ordered SnSe0.875S0.125 (P1, no. 1); HSE06 (remark: doubtful: it includes the strain energy of another functional's geometry); enthalpy of mixing ΔH_mix from the Cmc21 end members SnS and SnSe: 1.424 meV atom⁻¹
wolframite-type magnesium molybdate; LDA; theoretical widest DOS gap near the Fermi level EF: 2.421 eV; theoretical occupied-unoccupied gap: 2.421 eV [lab value: MgMoO4 (C2/m): band gap = 4.97 eV (single crystal, optical absorption edge)]
SnGe14C (P3m1, no. 156), neutral vacant C site, 64-atom cell; LDA; DOS near EF (about ±0.4 eV): 0.119 states/eV per atom
HfZrCoNi (Amm2, no. 38), (110) surface plane, 6.3 Å film; r2SCAN; work function φ: 4.04 eV
YScCSe (P6_3mc, no. 186), (11-20) surface plane, 5.4 Å film; PBEsol; electron affinity: 3.36 eV
BaYCuNiO5 (P4mm, no. 99); r2SCAN; cell length a: 3.835 Å; c: 7.433 Å
MgBeZn2Te4 (P3m1, no. 156), (11-20) surface plane, 4.2 Å film; HSE06; ⟨dNN⟩: 2.515 Å; film thickness measured between the outermost atomic centers: 2.952 Å; shortest interatomic distance: 2.353 Å
GaAl5P4Sb2 (Cm, no. 8); optPBE-vdW; volume per atom: 24.0 Å^3/atom
chalcopyrite magnesium silicon diphosphide, substitutional Cd on the Mg site, 1 in 16; HSE06; cell length a: 5.716 Å; c: 10.20 Å; average nearest-neighbor distance at the 4-coordinate dopant site: 2.576 Å; per-atom volume change ΔV/V0: 0.130 %
Hf2Zr3N5 (I4/mmm); HSE06; DOS near EF (about ±0.4 eV): 0.274 states/eV per atom
Pt2Al3 (P-3m1, no. 164), substitutional W on the Al site (11-fold site), 1 in 27; mBEEF; ΔE_sub: 3.56 eV
monoclinic zirconium(IV) oxide (P2_1/c, no. 14), substitutional Lu on the Zr site, 25% Lu; PBEsol; cell spin magnetic moment: 0.984 Bohr magnetons; maximum atom-resolved spin moment: 0.223 Bohr magnetons
NaTi7Al4N4 (Pm), close pair; PBEsol; DOS near EF (about ±0.4 eV): 0.469 states/eV per atom
In7NP3As3 (Imm2, no. 44), substitutional Si on the In site (site 7 of 7), 1 in 14; MACE-MPA-0 (machine-learned potential); ΔE_sub: 0.38 eV
Ba2CdBi2 (Cmc2_1, no. 36), (100) surface plane, 7.5 Å film; HSEsol; theoretical band gap: 0.63 eV
ordered MoSe0.5Te1.5 (P2/m, no. 10), free-standing 2D crystal, 4 layers; MS-PBEl; theoretical lowest direct band-gap energy E_dir: 1.047 eV
Ba2Sr4Bi3O2 (I4/mmm, no. 139), (101) surface plane, 14.9 Å film; HSE06 (remark: doubtful: it includes the strain energy of another functional's geometry); surface energy σ: 0.51 J m-2
RbH4VO2F4 (C2/c, no. 15), neutral vacant F site (site 2 of 2), 24-atom cell; r2SCAN+D3(BJ); theoretical widest DOS gap near the Fermi level EF: 3.627 eV; theoretical occupied-unoccupied gap: 0.000 eV
pyrite-type rhodium(IV) oxide, (110) surface plane, 6.8 Å film; HSE06; theoretical band gap: 0.00 eV
Rb4AuICl2 (P2/m, no. 10), substitutional Te on the Cl site (site 2 of 2), 1 in 8; PET-OMat-S+D3(BJ) (machine-learned potential); ΔE_sub: 3.26 eV
PdNiGeSi (Pmn21), (100) surface, 8.3 Å film; r2SCAN; work function φ: 4.67 eV
Zr4TiIn3 (I4/mmm, no. 139); PET-OMAD-S (machine-learned potential); B0: 96 GPa
CdAlSbS (R3m, no. 160); PET-OMat-S (machine-learned potential); volume per atom: 28.1 Å^3/atom
TaSi2 (tantalum disilicide) (P3_112, no. 151), substitutional W on the Si site, 1 in 18; HSE06; ΔE_sub: 2.77 eV